Computed values

orthorhombic InB3N4 (space group Imm2), P = 3 GPa
functional: rev-vdW-DF2
density of states within about 0.2 eV of the Fermi level: 0.062 states/eV per atom

rhombohedral Zn2HfSnO6 (space group R3), +1.6% equibiaxial strain in (11-20)
functional: DFT (PBEsol)
lattice constant a: 5.318 Å
lattice constant c: 14.41 Å
density: 7.511 g/cm³
mean distance to the nearest neighbour: 2.002 Å
shortest distance from Zn to its first shell of neighbours: 1.973 Å
longest distance from Zn to its first shell of neighbours: 2.018 Å

trigonal TiSiC2 (space group P3m1), +1% equibiaxial strain in (0001)
functional: PBE0
theoretical band gap: 2.4 eV

trigonal ordered Hg0.5Zn0.5Se (space group P3m1)
functional: MACE-MPA-0 (machine-learned potential)
remark: without LO-TO splitting
highest zone-center phonon frequency: 187 cm-1

monoclinic Al6PAs5 (space group Pm), -1.5% equibiaxial strain in (001)
functional: DFT (r2SCAN)
longest distance from Al to its first shell of neighbours: 2.457 Å
strain normal to the (001) plane: 0.753 %

trigonal MnCo2 (space group P-3m1), +1% strain applied along the [1-100] axis
functional: DFT (PBEsol)
density of states within about 0.2 eV of the Fermi level: 1.565 states/eV per atom
mean Fermi velocity: 2.812 10⁵ m/s
energy relative to the unstrained cell: 1.320 meV/atom
uniaxial stress, positive in tension: 4.289 GPa

LaI2, sheet, +0.8% biaxial strain in its plane
functional: DFT (PBE)
density of states within about 0.2 eV of the Fermi level: 0.399 states/eV per atom

monoclinic VCo4Ni3Si4 (space group Pm)
functional: PET-OMat-S (machine-learned potential)
lowest optical phonon at the zone centre (negative if imaginary): 89.20 cm⁻¹

Ag3InGa2C3 (space group P-62m)
functional: PET-MAD-S 1.6 (machine-learned potential)
shear modulus (Hill average): 49.80 GPa
Young's modulus (Hill average): 129.3 GPa
elastic constant C11: 207.6 GPa
elastic constant C12: 80.83 GPa
elastic constant C13: 33.58 GPa
elastic constant C33: 252.2 GPa

B2 TiCu (space group Pm-3m)
functional: DFT (r2SCAN)
mean Fermi velocity: 3.789 10⁵ m/s
largest spin moment on one atom: 0.590 μB

W2MnB2 (space group P4/mbm)
functional: MACE-MPA-0 (machine-learned potential)
volume: 10 Å³/atom
expt.: volume 10.58 Å³/atom (diffraction)

orthorhombic SnPbHf2O6 (space group Amm2)
functional: DFT (PBE)
volume: 15 Å³/atom

tetragonal WAs (space group I41md), keeping the TaAs lattice
functional: PW91
density of states within about 0.2 eV of the Fermi level: 0.707 states/eV per atom
mean Fermi velocity: 3.699 10⁵ m/s

rhombohedral ordered SnS0.5Se0.5 (space group R-3m), -2% equibiaxial strain in (10-10)
functional: DFT-LDA
volume: 24 Å³/atom

PbFCl-type CaFI
functional: PET-MAD-S 1.6 (machine-learned potential)
remark: without LO-TO splitting
highest zone-center phonon frequency: 341 cm-1

Mg2SSe (space group R3m)
functional: PBE+D3(BJ)
theoretical smallest direct gap: 2.533 eV

WMoS2Se2, sheet
functional: DFT (PBE)
lattice constant a: 3.248 Å
lattice constant b: 5.626 Å
mean distance to the nearest neighbour: 2.458 Å
height between the outermost atoms: 3.383 Å
shortest distance from S to its first shell of neighbours: 2.417 Å
longest distance from S to its first shell of neighbours: 2.422 Å

trigonal GeSi5 (space group P3m1), +2.25% equibiaxial strain in (0001)
functional: DFT (PBEsol)
strain normal to the (0001) plane: -0.923 %

wurtzite aluminium phosphide, +1% equibiaxial strain in (0001)
functional: revPBE+D3(BJ)
volume: 20 Å³/atom

monoclinic K2BaSnO4 (space group C2/m), +1.2% equibiaxial strain in (100)
functional: DFT (PBEsol)
energy relative to the unstrained cell: 2.107 meV/atom
mean in-plane stress, positive in tension: 1.757 GPa

trigonal NbW3SSe7 (space group P3m1), +1% strain applied along the [1-100] axis
functional: PBE+D3(BJ)
lattice constant a: 3.320 Å
lattice constant c: 25.23 Å
density: 8.529 g/cm³
mean distance to the nearest neighbour: 2.529 Å
shortest distance from W to its first shell of neighbours: 2.430 Å
longest distance from W to its first shell of neighbours: 2.555 Å

orthorhombic SnMoO5 (space group Amm2)
functional: DFT (r2SCAN)
remark: doubtful: it includes the strain energy of another functional's geometry
formation energy: -1.8 eV/atom

rhombohedral Li16Sb2N8O (space group R-3)
functional: HSE06@PBE
theoretical smallest direct gap: 3.593 eV

tetragonal SnO2 (stannic oxide) (space group P42/nmc)
functional: PET-MAD-S 1.6+D3(BJ) (machine-learned potential)
remark: without LO-TO splitting
highest zone-center phonon frequency: 747 cm-1
expt.: SnO2 (rutile, P42/mnm): highest zone-centre phonon 776 cm⁻¹ (B2g Raman)